First-principles data

Calculations on cubic In2Pt in Fm-3m with r2SCAN (remark: without LO-TO splitting) yield a highest zone-center phonon frequency of 137 cm-1. Calculations on orthorhombic Zn2Cd2BeS5 in Imm2 with PBEsol (remark: without LO-TO splitting) yield a highest zone-center phonon frequency of 533 cm-1. Calculations on tetragonal Zn3BeO4 in I-42m with r2SCAN+D3(BJ) (remark: without LO-TO splitting) yield a highest zone-center phonon frequency of 686 cm-1. Calculations on cubic ZnCa3 in Pm-3m (at the lattice parameters of Ca3Mg) with PBEsol (remark: without LO-TO splitting) yield a highest zone-center phonon frequency of 192 cm-1. Calculations on tetragonal CuNi2Co in P4/mmm with SevenNet-0 (machine-learned potential) (remark: without LO-TO splitting) yield a highest zone-center phonon frequency of 263 cm-1. Calculations on trigonal MgRbSbI6 in P312 (P = 4 GPa) with r2SCAN (remark: without LO-TO splitting) yield a highest zone-center phonon frequency of 246 cm-1. Calculations on α-PbO2-type tin dioxide ((001) in-plane biaxial strain of +0.8%) with PBEsol (remark: without LO-TO splitting) yield a highest zone-center phonon frequency of 702 cm-1. Experiment gives unstrained SnO2 (P42/mnm) a highest zone-centre phonon of 781 cm⁻¹ (Raman). With PBEsol, we obtain for tetragonal CdSiN2 in I-42d ((001) in-plane biaxial strain of -1.2%) (remark: without LO-TO splitting) a highest zone-center phonon frequency of 903 cm-1.